* B11 TiAg (space group P4/nmm): PBE0 volume per atom 17.2 Å³ per atom [measured: TiAg (P4/mmm): volume 17.17 Å³/atom (diffraction)]
* K3CdB5O10 (space group P21/c): optB88-vdW volume per atom 13.5 Å³ per atom [measured: volume 13.75 Å³/atom (296 K, diffraction)]
* chalcopyrite copper aluminium disulphide (space group I-42d): BLYP volume per atom 19.7 Å³ per atom [measured: volume 18.38 Å³/atom (diffraction)]
* CuHgSe2O6 (space group P21/c): DFT-r2SCAN volume per atom 14.8 Å³ per atom [measured: volume 14.51 Å³/atom (293 K, diffraction)]